Simulation summary

r²SCAN predicts that GaCoMn2 (space group P4mm) (using the Mn2CoAl cell parameters) has an avg. NN distance r_NN of 2.522 Å and a ⟨d⟩ from the Ga site to its 14 NNs of 2.726 Å.
r²SCAN+SOC gives Cd2Cu (space group Fm-3m) an average DOS within approximately ±0.4 eV of the Fermi level of 0.377 states/eV per atom.
LDA gives CrTi2 (space group Cmcm) an average DOS within approximately ±0.2 eV of the Fermi level of 1.427 states/eV per atom.
GGA-PBEsol gives GaInBSb3 (space group Cc) a bulk modulus K of 60 GPa.
GGA-PBEsol gives BAl2PAs2 (space group I-4m2) a crystal density of 3.602 g/cm3, an avg. NN distance r_NN of 2.257 Å, an a-axis lattice constant of 3.717 Å, a c of 16.39 Å and a ⟨d⟩ from the B site to its 4 NNs of 2.177 Å.
vdW-DF3-opt2 gives InRh3 (space group I4/mmm) an average DOS within approximately ±0.2 eV of the Fermi level of 1.068 states/eV per atom and a mean carrier speed at the Fermi energy of 1.922 10⁵ m/s.
r²SCAN+rVV10 predicts that WOBr3 (space group C2/m) (+2% uniaxial deformation along [100], cell otherwise fixed) has a lowest optical-branch frequency at the BZ center (negative for an imaginary mode) of 31.11 1/cm.
LDA gives AuAg3S2 (space group R32) (remark: doubtful: it includes the strain energy of another functional's geometry) a formation energy of -0.01 eV per atom.
HISS+SOC gives GaAu2Zr (space group Fm-3m) a cell volume per atom of 17.9 Å³ per atom.
GGA-PBEsol gives Ca2AgIn (space group P4/mmm) (remark: without LO-TO splitting) an ω_max(Γ) of 178 1/cm.
r²SCAN predicts that Mg5SSe4 (space group Immm) (+2.4% axial strain in the [010] direction) has an E_strain of 3.569 meV atom⁻¹ and a σ_uniaxial (tensile > 0) of 2.346 GPa.
In the lab, unstrained AlCuSe2 (I-42d) shows a volume of 21.54 Å³/atom (diffraction). rVV10 predicts that CuAu-ordered AlCuSe2 (-1.6% axial strain in the [110] direction) has a cell volume per atom of 21.9 Å³ per atom.
GGA-PBEsol gives Ru3CdSiGe (space group I4/mmm) (on the lattice of Ru3ZnSiGe) an average DOS within approximately ±0.4 eV of the Fermi level of 0.551 states/eV per atom.
MACE-MPA-0 (machine-learned potential) predicts that In4P3Sb (space group P3m1) has a lowest optical-branch frequency at the BZ center (negative for an imaginary mode) of 34.18 1/cm.
r²SCAN+SOC gives Nb2BP (space group P63/mmc) an average DOS within approximately ±0.2 eV of the Fermi level of 0.265 states/eV per atom.
optB88-vdW predicts that CdBa2H6 (space group Fm-3m) has an elastic modulus C44 of 26.75 GPa, a ν_H of 0.231, a v_L (polycrystal) of 3.991 km s⁻¹, a speed of sound (shear waves, polycrystal) of 2.360 km s⁻¹ and a Θ_D (elastic) of 314.4 K.